| Formula | Space group | System | Method | Remark | Result | experiment |
|---|---|---|---|---|---|---|
| pyrite-type CoPS | - | - | r2SCAN meta-GGA | - | calculated widest band gap in the vicinity of the Fermi level 1.413 eV; calculated energy separation between the highest filled and lowest empty states 1.413 eV | CoPS (pyrite-type derivative, tetragonal): band gap 0.4 eV (298 K) |
| K2UO4 | No. 65 | - | MS1 | - | calculated widest band gap in the vicinity of the Fermi level 2.261 eV; calculated energy separation between the highest filled and lowest empty states 2.261 eV | - |
| Hg2Zn6SeS7 | Pm | far pair | TM | - | calculated widest band gap in the vicinity of the Fermi level 1.227 eV; calculated energy separation between the highest filled and lowest empty states 1.227 eV | - |
| Mg2SiO4 | Cmc21 | Pd substituting for Si, 25% Pd | AK13 | doubtful | calculated widest band gap in the vicinity of the Fermi level 3.220 eV | undoped Mg2SiO4 (Pnma): optical gap 8.4 eV (optical absorption and reflectivity) |
| La2NiPtO6 | C2/m | - | HSEsol | not the ground state | calculated widest band gap in the vicinity of the Fermi level 3.289 eV; calculated energy separation between the highest filled and lowest empty states 3.289 eV; largest on-site spin moment 1.715 μ_B | - |
| SnSb2Te4 | No. 166 | Mn_Sn, sublattice concentration 1/4 | HISS | - | calculated widest band gap in the vicinity of the Fermi level 0.785 eV; calculated energy separation between the highest filled and lowest empty states 0.785 eV; total magnetic moment per cell 5 μ_B; largest on-site spin moment 4.703 μ_B | - |
| ordered Ga0.25Al0.75N | No. 4 | - | HSE06 hybrid DFT | - | calculated widest band gap in the vicinity of the Fermi level 4.966 eV; calculated energy separation between the highest filled and lowest empty states 4.966 eV | Ga0.25Al0.75N (alloy, P63mc): band gap 5.2 eV (film, doped, 295 K, photoluminescence) |
| RbNa2AuO2 | No. 58 | Li_Na, sublattice concentration 1/16 | DD-RSH-CAM | - | calculated widest band gap in the vicinity of the Fermi level 5.204 eV; calculated energy separation between the highest filled and lowest empty states 5.204 eV | - |
| rhombohedral Bi2Se3 | - | - | evGW@r2SCAN | - | calculated widest band gap in the vicinity of the Fermi level 0.723 eV; calculated energy separation between the highest filled and lowest empty states 0.723 eV | band gap 0.3 eV (quintuple-layer structure, ARPES) |
| Sr2AlNbO6 | No. 87 | - | HISS | - | calculated widest band gap in the vicinity of the Fermi level 5.346 eV; calculated energy separation between the highest filled and lowest empty states 5.346 eV | - |
| Zn3Mo2O9 | No. 11 | Bi_Mo (site 2 of 2), sublattice concentration 1/4 | PBE0-1/3 | - | calculated widest band gap in the vicinity of the Fermi level 2.174 eV; calculated energy separation between the highest filled and lowest empty states 1.945 eV; total magnetic moment per cell 1 μ_B; largest on-site spin moment 0.394 μ_B | - |
| In4AlP4As | No. 119 | Zn_Al, sublattice concentration 1/5 | HSE06 hybrid DFT | - | calculated widest band gap in the vicinity of the Fermi level 1.460 eV; calculated energy separation between the highest filled and lowest empty states 0.000 eV | - |
| beta-TaNO | P21/c | Zn substituting for Ta, 1 in 8 | HSE06 hybrid DFT | - | calculated widest band gap in the vicinity of the Fermi level 1.651 eV; calculated energy separation between the highest filled and lowest empty states 1.651 eV; total magnetic moment per cell 1 μ_B; largest on-site spin moment 0.300 μ_B | undoped TaNO (P21/c): band gap 2.29 eV |
| Ba2AuP | No. 166 | neutral Va_P, 28-atom supercell | HSE06 hybrid DFT | doubtful: the moment doesn't fit the electron count, so bands are partly filled on this k-mesh | calculated widest band gap in the vicinity of the Fermi level 0.566 eV; calculated energy separation between the highest filled and lowest empty states 0.000 eV; total magnetic moment per cell 1.25 μ_B; largest on-site spin moment 0.012 μ_B | - |
| Ba2Cu2SSe2 | C2/m | Pb substituting for Cu, 1 in 8 | HSE06 hybrid DFT | doubtful: a hybrid seldom loses a moment, so this one has probably kept a false state from its start | calculated widest band gap in the vicinity of the Fermi level 1.301 eV; calculated energy separation between the highest filled and lowest empty states 0.000 eV; total magnetic moment per cell 0.000 μ_B; largest on-site spin moment 0.000 μ_B | - |
| Ga5AlP2As4 | No. 25 | - | DD-r2SCANH | - | calculated widest band gap in the vicinity of the Fermi level 2.035 eV; calculated energy separation between the highest filled and lowest empty states 2.035 eV | - |
| rhombohedral LaGaO3 | - | Ag_Ga, sublattice concentration 1/8 | GGA-PBEsol | - | calculated widest band gap in the vicinity of the Fermi level 2.359 eV; calculated energy separation between the highest filled and lowest empty states 0.348 eV | undoped LaGaO3 (orthorhombic perovskite, Pnma): band gap 4.4 eV |
| Ag2CdSiS4 | Pmn21 | - | B3LYP | - | calculated widest band gap in the vicinity of the Fermi level 2.382 eV; calculated energy separation between the highest filled and lowest empty states 2.382 eV; G_Hill 18.66 GPa; Young's modulus (Voigt–Reuss–Hill average) 49.88 GPa; VRH Poisson's ratio 0.337 | band gap 2.56 eV (powder, diffuse reflectance) |
| pyrochlore In2Ge2O7 | - | Re_Ge, sublattice concentration 1/8 | HSE06 hybrid DFT | doubtful | calculated widest band gap in the vicinity of the Fermi level 1.194 eV | undoped In2Ge2O7 (C2/m): band gap 4.43 eV |
| MgLa2TiO6 | No. 12 | neutral O_i, 30-atom supercell | HSE06 hybrid DFT | - | calculated widest band gap in the vicinity of the Fermi level 5.006 eV; calculated energy separation between the highest filled and lowest empty states 5.006 eV | - |
| Mg6SiO8 | Fm-3m | - | DD-RSH-CAM | - | calculated widest band gap in the vicinity of the Fermi level 9.139 eV; calculated energy separation between the highest filled and lowest empty states 9.139 eV | - |
| B5PAs2Sb2 | No. 44 | - | HSEsol+SOC | - | calculated widest band gap in the vicinity of the Fermi level 0.866 eV; calculated energy separation between the highest filled and lowest empty states 0.866 eV | - |
| CuRhF6 | No. 148 | - | HSE06 hybrid DFT | - | calculated widest band gap in the vicinity of the Fermi level 2.735 eV; calculated energy separation between the highest filled and lowest empty states 0.929 eV; largest on-site spin moment 1.102 μ_B | - |
| GaAl2Sb3 | No. 9 | - | HSE06 hybrid DFT | - | calculated widest band gap in the vicinity of the Fermi level 1.554 eV; calculated energy separation between the highest filled and lowest empty states 1.554 eV | - |